{"formula": "monoclinic KCuRhBr6", "sg": "C2", "xc": "HSE06", "theoretical minimum direct band gap [eV]": 1.84}
{"formula": "tetragonal BaScO2F", "sg": "P4/mmm", "xc": "HSE06", "theoretical minimum direct band gap [eV]": 5.25, "theoretical band gap including spin-orbit coupling [eV]": 4.83}
{"formula": "tetragonal Cs4TlF5", "sg": "I4", "xc": "HSE06", "theoretical minimum direct band gap [eV]": 5.99, "theoretical band gap including spin-orbit coupling [eV]": 5.55, "theoretical lowest direct energy gap with spin–orbit effects [eV]": 5.62}
{"formula": "monoclinic Au2Se3 (gold(III) selenide)", "sg": "C2/c", "xc": "HSE06", "theoretical minimum direct band gap [eV]": 0.61, "theoretical band gap including spin-orbit coupling [eV]": 0.49, "theoretical lowest direct energy gap with spin–orbit effects [eV]": 0.63}
{"formula": "BiMgTi(PO4)3", "sg": "R3c", "xc": "r2SCAN", "theoretical minimum direct band gap [eV]": 2.13, "theoretical band gap including spin-orbit coupling [eV]": 2.13}
{"formula": "orthorhombic BaSm2ZnO5", "sg": "Pnma", "xc": "HSE06", "remark": "4f levels left out", "theoretical minimum direct band gap [eV]": 4.55}
{"formula": "monoclinic Ac2NSBr", "sg": "C2/m", "xc": "HSE06", "theoretical minimum direct band gap [eV]": 2.81, "theoretical band gap including spin-orbit coupling [eV]": 2.07, "theoretical lowest direct energy gap with spin–orbit effects [eV]": 2.79}
{"formula": "monoclinic Rb3Nd2HoTe6", "sg": "C2/m", "xc": "HSE06", "remark": "4f levels left out", "theoretical minimum direct band gap [eV]": 2.51}
{"formula": "monoclinic KCuPdF6", "sg": "P2", "xc": "HSE06", "theoretical minimum direct band gap [eV]": 2.10}
{"formula": "tetragonal ZnIn2Se4 (zinc indium selenide)", "sg": "P-42m", "xc": "HSE06", "theoretical minimum direct band gap [eV]": 1.86, "theoretical band gap including spin-orbit coupling [eV]": 1.72, "theoretical lowest direct energy gap with spin–orbit effects [eV]": 1.72, "measured": "ZnIn2Se4 (alloy, I-42m): smallest direct gap 1.82 eV; ZnIn2Se4 (phase not stated): band gap 1.82 eV (single crystal, photoelectric measurements)"}
{"formula": "monoclinic Na3Y2MoO6", "sg": "C2/m", "xc": "r2SCAN+U", "theoretical minimum direct band gap [eV]": 3.47}
{"formula": "Sr3Os2O10", "sg": "C2/m", "xc": "HSE06", "theoretical minimum direct band gap [eV]": 1.53, "theoretical band gap including spin-orbit coupling [eV]": 1.30, "theoretical lowest direct energy gap with spin–orbit effects [eV]": 1.43}